First-principles data

When In5BN6 [P31m] is calculated with GFN1-xTB (tight binding), the single-crystal elastic constant C44 is 34.06 GPa, the Poisson's ratio (Voigt–Reuss–Hill average) is 0.317, the polycrystalline P-wave velocity is 4.994 km s⁻¹, the transverse sound velocity vt of the polycrystalline aggregate is 2.584 km s⁻¹ and the ΘD (elastic) is 349.3 K.
We ran PET-OMat-S (machine-learned potential) on HfNbC2 [P4/mmm] (cell parameters taken from TaNbC2) and found that its single-crystal elastic constant C44 is 162.7 GPa, its Poisson's ratio (Voigt–Reuss–Hill average) is 0.237, its polycrystalline P-wave velocity is 7.371 km s⁻¹, its transverse sound velocity vt of the polycrystalline aggregate is 4.326 km s⁻¹ and its ΘD (elastic) is 635.8 K.
We ran GFN1-xTB (tight binding) on Pb4SnTe5 [I4/mmm] and found that its single-crystal elastic constant C44 is 15.05 GPa, its Poisson's ratio (Voigt–Reuss–Hill average) is 0.279, its polycrystalline P-wave velocity is 4.266 km s⁻¹, its transverse sound velocity vt of the polycrystalline aggregate is 2.360 km s⁻¹ and its ΘD (elastic) is 254.3 K.
We ran r²SCAN on zinc-blende SiGe [F-43m] and found that its single-crystal elastic constant C44 is 78.05 GPa, its Poisson's ratio (Voigt–Reuss–Hill average) is 0.198, its Vickers hardness (empirical model) is 9.708 GPa, its polycrystalline P-wave velocity is 6.591 km s⁻¹, its transverse sound velocity vt of the polycrystalline aggregate is 4.047 km s⁻¹ and its ΘD (elastic) is 479.7 K.
When ZrTa2Fe [P4/mmm] is calculated with SevenNet-l3i5 (machine-learned potential), the single-crystal elastic constant C44 is 31.55 GPa, the Poisson's ratio (Voigt–Reuss–Hill average) is 0.430, the polycrystalline P-wave velocity is 4.005 km s⁻¹, the transverse sound velocity vt of the polycrystalline aggregate is 1.407 km s⁻¹ and the ΘD (elastic) is 183.2 K.
When VNiSi [P-62m] is calculated with PET-OMat-S (machine-learned potential) (remark: not the ground state), the single-crystal elastic constant C44 is 134.6 GPa, the Poisson's ratio (Voigt–Reuss–Hill average) is 0.278, the polycrystalline P-wave velocity is 7.139 km s⁻¹, the transverse sound velocity vt of the polycrystalline aggregate is 3.961 km s⁻¹ and the ΘD (elastic) is 569.6 K.
We ran SevenNet-0 (machine-learned potential) on HoPtBi [P42/mmc] and found that its single-crystal elastic constant C44 is 16.44 GPa, its Poisson's ratio (Voigt–Reuss–Hill average) is 0.393, its polycrystalline P-wave velocity is 3.133 km s⁻¹, its transverse sound velocity vt of the polycrystalline aggregate is 1.313 km s⁻¹ and its ΘD (elastic) is 149.4 K.
When Cd2Zn5O7 [R3m] is calculated with MACE-MPA-0 (machine-learned potential), the single-crystal elastic constant C44 is 24.06 GPa, the Poisson's ratio (Voigt–Reuss–Hill average) is 0.372, the polycrystalline P-wave velocity is 5.145 km s⁻¹, the transverse sound velocity vt of the polycrystalline aggregate is 2.325 km s⁻¹ and the ΘD (elastic) is 326.8 K.
When MgCdCu2O4 [P3m1] is calculated with PET-OMat-S (machine-learned potential), the single-crystal elastic constant C44 is 20.05 GPa, the Poisson's ratio (Voigt–Reuss–Hill average) is 0.394, the polycrystalline P-wave velocity is 5.265 km s⁻¹, the transverse sound velocity vt of the polycrystalline aggregate is 2.203 km s⁻¹ and the ΘD (elastic) is 315.6 K.
We ran PET-OMat-S (machine-learned potential) on In4Ga3N7 [R3m] and found that its single-crystal elastic constant C44 is 56.64 GPa, its Poisson's ratio (Voigt–Reuss–Hill average) is 0.282, its Vickers hardness (empirical model) is 10.20 GPa, its polycrystalline P-wave velocity is 5.903 km s⁻¹, its transverse sound velocity vt of the polycrystalline aggregate is 3.251 km s⁻¹ and its ΘD (elastic) is 445.2 K.
We ran PBEsol on ZrN (zirconium mononitride) [Fm-3m] (cell parameters taken from TiN) and found that its single-crystal elastic constant C44 is 126.4 GPa, its Poisson's ratio (Voigt–Reuss–Hill average) is 0.330, its polycrystalline P-wave velocity is 10.37 km s⁻¹, its transverse sound velocity vt of the polycrystalline aggregate is 5.230 km s⁻¹ and its ΘD (elastic) is 830.5 K. In the lab, unstrained ZrN (B1, Fm-3m) shows a Debye temperature of 515 K (calorimetric, computed per mole of metal atoms, not per mole of all atoms, low-temperature specific heat).
We ran EAM (force field) on CuAl5 [R-3c] and found that its single-crystal elastic constant C44 is 27.40 GPa.
When InAl4P5 [R3m] is calculated with SevenNet-l3i5 (machine-learned potential), the single-crystal elastic constant C44 is 32.41 GPa, the Poisson's ratio (Voigt–Reuss–Hill average) is 0.280, the Vickers hardness (empirical model) is 5.781 GPa, the polycrystalline P-wave velocity is 6.601 km s⁻¹, the transverse sound velocity vt of the polycrystalline aggregate is 3.647 km s⁻¹ and the ΘD (elastic) is 433.2 K.
We ran MACE-MPA-0 (machine-learned potential) on Mg2GeSiO6 [R3] and found that its single-crystal elastic constant C44 is 85.20 GPa, its Poisson's ratio (Voigt–Reuss–Hill average) is 0.250, its polycrystalline P-wave velocity is 8.613 km s⁻¹, its transverse sound velocity vt of the polycrystalline aggregate is 4.976 km s⁻¹ and its ΘD (elastic) is 775.1 K.
When ordered CuS0.5Se0.5 [P3m1] is calculated with MACE-MPA-0 (machine-learned potential), the single-crystal elastic constant C44 is 15.37 GPa.
We ran PET-OMAD-S (machine-learned potential) on SnSi4CGe4 [R3m] and found that its single-crystal elastic constant C44 is 34.84 GPa, its Poisson's ratio (Voigt–Reuss–Hill average) is 0.300, its Vickers hardness (empirical model) is 5.420 GPa, its polycrystalline P-wave velocity is 5.337 km s⁻¹, its transverse sound velocity vt of the polycrystalline aggregate is 2.853 km s⁻¹ and its ΘD (elastic) is 349.0 K.
We ran PET-MAD-S 1.6 (machine-learned potential) on RbGaF4 [I-4m2] and found that its single-crystal elastic constant C44 is 13.60 GPa.
We ran PET-MAD-S 1.6 (machine-learned potential) on InGaAlSb3 [P3m1] and found that its single-crystal elastic constant C44 is 21.63 GPa, its Poisson's ratio (Voigt–Reuss–Hill average) is 0.276, its Vickers hardness (empirical model) is 3.681 GPa, its polycrystalline P-wave velocity is 3.918 km s⁻¹, its transverse sound velocity vt of the polycrystalline aggregate is 2.179 km s⁻¹ and its ΘD (elastic) is 229.8 K.
When ordered AlAs0.5Sb0.5 [R3m] is calculated with SevenNet-l3i5 (machine-learned potential), the single-crystal elastic constant C44 is 20.95 GPa.
When Fe5Cu3 [I4/mmm] is calculated with EAM (force field), the single-crystal elastic constant C44 is 72.92 GPa, the Poisson's ratio (Voigt–Reuss–Hill average) is 0.376, the polycrystalline P-wave velocity is 4.473 km s⁻¹, the transverse sound velocity vt of the polycrystalline aggregate is 1.995 km s⁻¹ and the ΘD (elastic) is 293.0 K.
We ran PET-OMat-S (machine-learned potential) on SnSi5Ge6 [P3m1] and found that its single-crystal elastic constant C44 is 40.25 GPa.
We ran MACE-MPA-0+D3(BJ) (machine-learned potential) on ScAl5N6 [R32] and found that its single-crystal elastic constant C44 is 196.5 GPa, its Poisson's ratio (Voigt–Reuss–Hill average) is 0.283, its polycrystalline P-wave velocity is 9.958 km s⁻¹, its transverse sound velocity vt of the polycrystalline aggregate is 5.474 km s⁻¹ and its ΘD (elastic) is 837.1 K.
When Ti2Co3Al3 [P-4m2] is calculated with EAM (force field), the single-crystal elastic constant C44 is 66.43 GPa and the Poisson's ratio (Voigt–Reuss–Hill average) is 0.346.
When YSc3InN5 [R3m] is calculated with PET-OMat-S (machine-learned potential), the single-crystal elastic constant C44 is 97.84 GPa.
We ran PET-OMat-S (machine-learned potential) on Pd3Pt5 [I4/mmm] and found that its single-crystal elastic constant C44 is 65.80 GPa.
We ran MACE-MPA-0+D3(BJ) (machine-learned potential) on BaSr2Hf3O9 [P4/mmm] and found that its single-crystal elastic constant C44 is 85.93 GPa, its Poisson's ratio (Voigt–Reuss–Hill average) is 0.249, its polycrystalline P-wave velocity is 6.254 km s⁻¹, its transverse sound velocity vt of the polycrystalline aggregate is 3.616 km s⁻¹ and its ΘD (elastic) is 493.6 K.
We ran rigid-ion Morse (force field) on Ba2ZrSnO6 [P4/mmm] and found that its single-crystal elastic constant C44 is 89.41 GPa, its Poisson's ratio (Voigt–Reuss–Hill average) is 0.254, its polycrystalline P-wave velocity is 6.658 km s⁻¹, its transverse sound velocity vt of the polycrystalline aggregate is 3.824 km s⁻¹ and its ΘD (elastic) is 519.6 K.
We ran SevenNet-0 (machine-learned potential) on rutile HfO2 [P42/mnm] and found that its single-crystal elastic constant C44 is 90.96 GPa.
When Pb2HgSe3 [P-3m1] is calculated with LDA (remark: doubtful: the cell is unstable against strain in DFT), the single-crystal elastic constant C44 is 10.70 GPa, the Poisson's ratio (Voigt–Reuss–Hill average) is 0.415, the polycrystalline P-wave velocity is 2.926 km s⁻¹, the transverse sound velocity vt of the polycrystalline aggregate is 1.117 km s⁻¹ and the ΘD (elastic) is 128.3 K.
When SbAlSe2Te [R3m] is calculated with PET-OMAD-S+D3(BJ) (machine-learned potential), the single-crystal elastic constant C44 is 22.61 GPa and the Poisson's ratio (Voigt–Reuss–Hill average) is 0.304.
We ran PET-OMAD-S (machine-learned potential) on Hf2Zr3VN6 [P3m1] and found that its single-crystal elastic constant C44 is 111.9 GPa, its Poisson's ratio (Voigt–Reuss–Hill average) is 0.271, its polycrystalline P-wave velocity is 6.670 km s⁻¹, its transverse sound velocity vt of the polycrystalline aggregate is 3.738 km s⁻¹ and its ΘD (elastic) is 556.3 K.
When face-centered cubic palladium is calculated with revPBE, the single-crystal elastic constant C44 is 60.35 GPa. Experiment gives it a C44 of 71.2 GPa (0 K, low-temperature limit).